First-principles data

- ordered W0.5Mo0.5Al5 (space group No. 149), under 8 GPa: DFT-LDA volume 14 Å3/atom
- BaAl2SnO6 (space group No. 123), under 1.5 GPa: PET-OMat-S (machine-learned potential) volume 11 Å3/atom
- ordered In0.2Ga0.8As (space group No. 160): GFN1-xTB (tight binding) volume 24 Å3/atom
- double perovskite Sr2AlTaO6: GGA-PBEsol volume 12 Å3/atom
- Ta2O5 (space group No. 25): GGA-PBE volume 13 Å3/atom; vs lab value: Ta2O5 (Pmmm): volume 12.73 Å³/atom (diffraction)
- NaGe3P3 (space group No. 26), -1% biaxial strain parallel to (001): PET-OMat-S+D3(BJ) (machine-learned potential) volume 22 Å3/atom; vs lab value: unstrained NaGe3P3 (Pmc21): volume 22.51 Å³/atom (93 K, diffraction)
- Nb2V2CN3 (space group Imm2), +3% uniaxial strain along [001]: r2SCAN+rVV10 volume 10 Å3/atom
- B2 AlCo (space group Pm-3m): vdW-DF-cx volume 11 Å3/atom
- Mo3ZnN (space group No. 221): PET-OMat-S (machine-learned potential) volume 14 Å3/atom
- Ga2AlAs3 (space group No. 156), +1.6% biaxial strain parallel to (0001): GGA-PBE volume 24 Å3/atom
- BiLaO3 (space group No. 161), under 5 GPa: r2SCAN+rVV10 volume 16 Å3/atom
- ordered Ba0.5Sr0.5TaO3 (space group No. 123): PET-OMat-S (machine-learned potential) volume 14 Å3/atom